Formula	Space group	System	Functional	Remark	Result	measured
C20H20F6O4PS12	P-1	-	r²SCAN+D3(BJ)	-	lattice constant a 5.680 Å; lattice constant b 8.905 Å; lattice constant c 15.88 Å; density 1.925 g/cm³; mean distance to the nearest neighbour 1.326 Å; shortest distance from P to its first shell of neighbours 1.615 Å	a = 5.781, b = 9.22, c = 15.784 Å (single crystal, 293 K, single-crystal X-ray diffraction, on the paper's own axes)
Li3YAs2	P-3m1	-	GW (G₀W₀@HSE06)	-	calculated smallest direct gap 2.043 eV	-
ZrAu5Ag2	I4/mmm	on the lattice of ZrPd5Ag2	DFT-PBEsol	-	reflectance at 589 nm 53.98 %; refractive index at 589 nm 3.622; extinction coefficient at 589 nm 3.181; refractive index at 193 nm 1.282; extinction coefficient at 193 nm 1.737	-
Zr2Mo2CN3	Imm2	-	DFT-r2SCAN	-	longest distance from C to its first shell of neighbours 2.345 Å	-
Mn2Fe2PdPt5Ni6	Fmm2	-	DFT-PBEsol	-	density of states within about 0.4 eV of the Fermi level 0.808 states/eV per atom; spin polarisation near the Fermi level -13.87 %; largest spin moment on one atom 3.507 μB	-
La3LuIn4	P4/mmm	-	PET-OMat-S (machine-learned potential)	-	elastic constant C44 36.31 GPa; Poisson's ratio (Hill average) 0.344	-
CdAuGa	Pnma	-	DFT-r2SCAN	-	density of states within about 0.4 eV of the Fermi level 0.289 states/eV per atom	-
Sn2Pb2SSe3	P3m1	at p = 4.5 GPa	DFT-r2SCAN	-	volume 31 Å³ per atom	-
ScPdLiAl	F-43m	in the ScNiLiAl lattice	MACE-MPA-0 (machine-learned potential)	-	shear modulus (Hill average) 55.60 GPa; Young's modulus (Hill average) 145.2 GPa; elastic constant C11 168.3 GPa; elastic constant C12 102.6 GPa; elastic constant C44 79.06 GPa; Poisson's ratio (Hill average) 0.306	-
B2 USb	-	-	HSE03	-	volume 27 Å³ per atom	USb (Fm-3m): volume 29.85 Å³/atom (diffraction)
MnNi2Al	P4/mmm	-	DFT-r2SCAN	without LO-TO splitting	highest zone-center phonon frequency 341 cm⁻¹	-
RbKC2O2	Cmcm	+3% uniaxial strain along [010], other dimensions held	DFT (LDA)	-	mean electron effective mass 0.64 electron masses	-